First-principles data

Compound & Symmetry & System & experiment & Functional & Remark & Theoretical band gap [eV] \\
\hline
tetragonal perovskite BaTiO3 & - & - & band gap 3.05 eV (approximate value) & GW (G0W0 from PBE) & - & 3.3 \\
tetragonal PbTiO3 & - & - & - & GW (G0W0 from PBE) & - & 3.6 \\
SiSn & P63mc & - & - & DFT-PBEsol & doubtful: the gap is so narrow that the bands may be crossed or inverted & 0.1 \\
Ga3AlAs4 & P3m1 & under 2 GPa & Ga0.75Al0.25As (alloy, F-43m): band gap 1.81 eV (film, 300 K, direct, reflectivity) & HSEsol & - & 1.3 \\
CuZr & Cm & (100)-plane biaxial strain: +1% & - & DFT-PBE & - & 0.0 \\
YSc2AlN4 & R3m & - & - & DFT-r2SCAN & - & 0.6 \\
GeSi9C4 & Cm & +1.5% (100) biaxial strain, out-of-plane dimension fixed & - & optB88-vdW & - & 0.0 \\
Ba2SnTiO6 & P4/mmm & (001)-plane biaxial strain: +1.6% & - & DFT-PBE & - & 1.9 \\
NaPF4 & Cmcm & - & - & DFT-r2SCAN & - & 4.1 \\
IrNi3Ge2Si2 & Pm & +4.5% biaxial strain in the (100) plane & - & DFT-PBE & - & 0.0 \\
In2Ga3AlN6 & P3m1 & - & - & PBE0 & - & 2.2 \\
LaYS3 & P3m1 & +2.4% uniaxial strain along [0001] & unstrained LaYS3 (P21/m): band gap 2.0 eV (at an unstated temperature) & GW (G0W0 from PBE) & - & 3.3 \\
ScGaAlN3 & P3m1 & - & - & GW (G0W0 from PBE) & - & 2.6 \\
Ge3Si5 & P3m1 & - & - & DFT-PBE & - & 0.2 \\
Ta2Mo3Co3 & Amm2 & under 9 GPa & - & DFT-PBE & - & 0.0 \\
CrNbF6 & I4/mmm & (001)-plane biaxial strain: +3% & - & DFT-r2SCAN & - & 0.7 \\